Calculated properties

Experiment gives Al2Cu (I4/mcm) a Debye temperature of 402 K (single crystal, from elastic constants, pulse-echo-overlap elastic constants at 4.2 K). r²SCAN predicts that fluorite-type Al$_{2}$Cu has a polycrystalline longitudinal sound velocity of 6.799 km/s, a polycrystalline transverse sound velocity of 3.927 km/s and a Debye temperature (elastic) of 518.4 K.

GGA-PBEsol gives Sc$_{2}$Mn$_{2}$Ni$_{3}$Ru in Fmmm a polycrystalline longitudinal sound velocity of 5.597 km/s, a polycrystalline transverse sound velocity of 2.848 km/s and a Debye temperature (elastic) of 397.9 K.

PET-MAD-S 1.6 (machine-learned potential) gives Au$_{3}$VTe$_{4}$ in P-43m a polycrystalline longitudinal sound velocity of 2.458 km/s, a polycrystalline transverse sound velocity of 1.184 km/s and a Debye temperature (elastic) of 127.1 K.

GGA-PBEsol gives Zn$_{3}$GaN$_{4}$ in P-43m a polycrystalline longitudinal sound velocity of 6.054 km/s, a polycrystalline transverse sound velocity of 2.719 km/s and a Debye temperature (elastic) of 404.5 K.

GGA-PBEsol predicts that ZnCdOS in Cc has a polycrystalline longitudinal sound velocity of 4.799 km/s, a polycrystalline transverse sound velocity of 2.126 km/s and a Debye temperature (elastic) of 276.5 K.

GGA-PBEsol predicts that ZnVAlO$_{4}$ in Imma has a polycrystalline longitudinal sound velocity of 7.895 km/s, a polycrystalline transverse sound velocity of 4.108 km/s and a Debye temperature (elastic) of 637.0 K.

GGA-PBEsol predicts that Zr$_{2}$RuSi$_{2}$ in Immm has a polycrystalline longitudinal sound velocity of 6.770 km/s, a polycrystalline transverse sound velocity of 3.834 km/s and a Debye temperature (elastic) of 499.6 K.

r²SCAN predicts that TaRuFe4 in F-43m (remark: doubtful) has a polycrystalline longitudinal sound velocity of 5.578 km/s, a polycrystalline transverse sound velocity of 3.067 km/s and a Debye temperature (elastic) of 432.5 K.

r²SCAN gives FeRu$_{3}$Al$_{8}$ in Immm a polycrystalline longitudinal sound velocity of 7.772 km/s, a polycrystalline transverse sound velocity of 4.752 km/s and a Debye temperature (elastic) of 657.2 K.

GGA-PBEsol gives Al$_{4}$NP$_{3}$ in Cm a polycrystalline longitudinal sound velocity of 8.156 km/s, a polycrystalline transverse sound velocity of 4.517 km/s and a Debye temperature (elastic) of 577.6 K.

MACE-MPA-0 (machine-learned potential) gives MgScIrCu in F-43m a polycrystalline longitudinal sound velocity of 4.398 km/s, a polycrystalline transverse sound velocity of 2.062 km/s and a Debye temperature (elastic) of 273.8 K.

GGA-PBEsol gives Cs2NaTaTe3Se in Cm a polycrystalline longitudinal sound velocity of 2.022 km/s, a polycrystalline transverse sound velocity of 1.033 km/s and a Debye temperature (elastic) of 101.9 K.

MACE-MPA-0 (machine-learned potential) gives V$_{2}$MoFe in Fm-3m a polycrystalline longitudinal sound velocity of 7.027 km/s, a polycrystalline transverse sound velocity of 3.354 km/s and a Debye temperature (elastic) of 474.6 K.

GGA-PBEsol predicts that Sr$_{2}$Ca$_{4}$GeO$_{8}$ in I4/mmm has a polycrystalline longitudinal sound velocity of 6.897 km/s, a polycrystalline transverse sound velocity of 3.999 km/s and a Debye temperature (elastic) of 539.3 K.

GGA-PBEsol predicts that Ti$_{4}$Ni$_{4}$In$_{2}$BiSb in I-4 has a polycrystalline longitudinal sound velocity of 5.262 km/s, a polycrystalline transverse sound velocity of 2.895 km/s and a Debye temperature (elastic) of 372.6 K.

PET-OMAD-S (machine-learned potential) predicts that HfRuIrIn in F-43m has a polycrystalline longitudinal sound velocity of 4.784 km/s, a polycrystalline transverse sound velocity of 2.626 km/s and a Debye temperature (elastic) of 343.3 K.

GGA-PBEsol gives Sr4SeTe2S in Cmmm a polycrystalline longitudinal sound velocity of 4.041 km/s, a polycrystalline transverse sound velocity of 2.363 km/s and a Debye temperature (elastic) of 244.6 K.

SevenNet-l3i5 (machine-learned potential) predicts that Sn$_{3}$Si$_{4}$Ge$_{2}$C$_{3}$ in Cm has a polycrystalline longitudinal sound velocity of 5.143 km/s, a polycrystalline transverse sound velocity of 2.610 km/s and a Debye temperature (elastic) of 330.5 K.

HSE06 predicts that Ca$_{3}$MgCuAg in I4/mmm has a polycrystalline longitudinal sound velocity of 3.870 km/s, a polycrystalline transverse sound velocity of 2.055 km/s and a Debye temperature (elastic) of 227.0 K.

GGA-PBEsol gives Co$_{2}$RhNi$_{3}$Zn$_{6}$ in Immm a polycrystalline longitudinal sound velocity of 5.494 km/s, a polycrystalline transverse sound velocity of 2.819 km/s and a Debye temperature (elastic) of 414.2 K.

MACE-MPA-0 (machine-learned potential) predicts that Zr$_{2}$VMo in Fm-3m (remark: not the ground state) has a polycrystalline longitudinal sound velocity of 4.598 km/s, a polycrystalline transverse sound velocity of 1.740 km/s and a Debye temperature (elastic) of 221.6 K.

LDA gives HfCo$_{2}$Cu in P4/mmm a polycrystalline longitudinal sound velocity of 5.299 km/s, a polycrystalline transverse sound velocity of 2.821 km/s and a Debye temperature (elastic) of 408.5 K.

GGA-PBEsol predicts that Ra2BaSr3Se6 in Cm (remark: doubtful: it relaxed to a cell whose proportions differ from the given one's by over 8%) has a polycrystalline longitudinal sound velocity of 3.656 km/s, a polycrystalline transverse sound velocity of 2.097 km/s and a Debye temperature (elastic) of 215.3 K.

GGA-PBEsol gives CsRb$_{2}$AuC$_{4}$N$_{4}$ in Cc (remark: doubtful: the cell isn't fully relaxed) a polycrystalline longitudinal sound velocity of 2.428 km/s, a polycrystalline transverse sound velocity of 1.147 km/s and a Debye temperature (elastic) of 135.3 K.

PET-OMAD-S (machine-learned potential) gives IrGa$_{2}$ in Fm-3m a polycrystalline longitudinal sound velocity of 4.055 km/s, a polycrystalline transverse sound velocity of 1.673 km/s and a Debye temperature (elastic) of 219.3 K.

PET-MAD-S 1.6 (machine-learned potential) gives Rb$_{2}$NaCdF$_{6}$ in Fm-3m a polycrystalline longitudinal sound velocity of 3.967 km/s, a polycrystalline transverse sound velocity of 2.221 km/s and a Debye temperature (elastic) of 290.0 K.

GGA-PBEsol gives Ba$_{3}$SrCa$_{2}$S$_{6}$ in Cm a polycrystalline longitudinal sound velocity of 4.855 km/s, a polycrystalline transverse sound velocity of 2.784 km/s and a Debye temperature (elastic) of 304.7 K.

MACE-MPA-0 (machine-learned potential) gives ZrFe$_{2}$Ga in Fm-3m a polycrystalline longitudinal sound velocity of 5.328 km/s, a polycrystalline transverse sound velocity of 2.917 km/s and a Debye temperature (elastic) of 399.0 K.

GGA-PBEsol gives Sc$_{4}$PS$_{3}$ in Pm-3m a polycrystalline longitudinal sound velocity of 7.280 km/s, a polycrystalline transverse sound velocity of 4.175 km/s and a Debye temperature (elastic) of 534.2 K.

GGA-PBEsol gives Ta$_{2}$VRu$_{3}$Co$_{3}$Pt$_{3}$ in P-1 a polycrystalline longitudinal sound velocity of 5.825 km/s, a polycrystalline transverse sound velocity of 3.323 km/s and a Debye temperature (elastic) of 462.9 K.

GGA-PBEsol gives Pd$_{6}$CuAu$_{2}$Zn$_{3}$ in Cmmm a polycrystalline longitudinal sound velocity of 4.421 km/s, a polycrystalline transverse sound velocity of 2.014 km/s and a Debye temperature (elastic) of 278.5 K.

PET-OMAD-S (machine-learned potential) gives HfPdCuIn in F-43m a polycrystalline longitudinal sound velocity of 4.091 km/s, a polycrystalline transverse sound velocity of 1.908 km/s and a Debye temperature (elastic) of 251.0 K.